{"compound": "Ti5Si3", "space_group": "P63/mcm", "method": "r²SCAN0", "volume [Å³/atom]": 15.1, "expt.": "volume 15.57 Å³/atom (diffraction)"}
{"compound": "rocksalt vanadium monoxide", "space_group": "#225", "system": "using the r2SCAN+U-optimized structure", "method": "G0W0 from HSE06", "calculated least direct gap [eV]": 3.70}
{"compound": "boron carbide", "space_group": "#8", "method": "r²SCAN+D4", "bulk modulus [GPa]": 247, "expt.": "B4C (rhombohedral boron carbide, R-3m): bulk modulus 243 GPa (single crystal, single-crystal synchrotron XRD in diamond anvil cell to 74 GPa)"}
{"compound": "ZnSO4·7H2O", "space_group": "#19", "method": "rev-vdW-DF2", "bulk modulus [GPa]": 28}
{"compound": "CsGeB3O7", "space_group": "Pna21", "method": "r²SCAN+D3", "volume [Å³/atom]": 13.5, "expt.": "volume 13.69 Å³/atom (293 K, diffraction)"}
{"compound": "type-a potassium copper trifluoride", "method": "vdW-DF2", "formation energy [eV/atom]": -2.39}
{"compound": "HfRh", "space_group": "#221", "method": "HSE06+D3", "formation energy [eV/atom]": -1.00, "expt.": "formation enthalpy -191.6 kJ/mol (experimental value quoted from Topor and Kleppa)"}
{"compound": "cesium tin triiodide", "space_group": "#62", "system": "at the r2SCAN+rVV10 geometry", "method": "HLE17", "remark": "it relaxed far from the starting structure", "calculated band gap [eV]": 1.43}
{"compound": "B1 calcium selenide", "method": "BLYP", "volume [Å³/atom]": 27.5}
{"compound": "zincblende cadmium telluride", "space_group": "#216", "method": "r²SCAN+rVV10", "volume [Å³/atom]": 34.6, "expt.": "volume 34.01 Å³/atom (diffraction)"}
{"compound": "L10 NbIr", "method": "OFR2", "lattice constant a [Å]": 2.852, "lattice constant c [Å]": 3.856, "expt.": "a = 2.848, c = 3.863 Å (diffraction)"}
{"compound": "hcp osmium", "method": "r²SCANh", "lattice constant a [Å]": 2.731, "lattice constant c [Å]": 4.294, "expt.": "a = 2.735, c = 4.319 Å (hcp, 298 K)"}